First-principles data

formula, symmetry, system, theory, volume [Å³ per atom], lab value
cubic SrF2, Fm-3m, +0.5% biaxial strain in the (110) plane, WC, 15.9, unstrained SrF2 (Fm-3m): volume = 16.26 Å³/atom (diffraction)